{"compound": "BN", "space_group": "P-6m2", "system": "-1.5% biaxial strain in the (0001) plane", "experiment": "unstrained BN (F-43m): volume 5.91 Å³/atom (diffraction)", "method": "LDA", "volume [Å³ per atom]": 8.3}
{"compound": "δ-TiH2", "space_group": "Fm-3m", "experiment": "volume 7.25 Å³/atom (diffraction)", "method": "r2SCAN", "volume [Å³ per atom]": 7.1}
{"compound": "InP", "system": "uniaxial strain ε = -0.75% along [001]", "experiment": "unstrained InP (F-43m): volume 25.03 Å³/atom (diffraction)", "method": "PBE+D3", "volume [Å³ per atom]": 26.2}
{"compound": "Al2Cu", "space_group": "P-3m1, no. 164", "experiment": "Al2Cu (I4/mcm): volume 14.96 Å³/atom (diffraction)", "method": "rVV10", "volume [Å³ per atom]": 14.8}
{"compound": "L12 Pt3Y", "space_group": "Pm-3m", "experiment": "volume 16.93 Å³/atom (diffraction)", "method": "PBEsol", "volume [Å³ per atom]": 16.8}
{"compound": "ordered Ga0.5Al0.5P", "space_group": "P3m1, no. 156", "system": "under 4 GPa", "method": "PBEsol", "volume [Å³ per atom]": 19.4}
{"compound": "Ag2Sn", "space_group": "R-3m", "method": "PBEsol", "volume [Å³ per atom]": 19.5}
{"compound": "B2 YZn", "space_group": "Pm-3m, no. 221", "experiment": "volume 22.90 Å³/atom (diffraction)", "method": "PBEsol", "volume [Å³ per atom]": 21.8}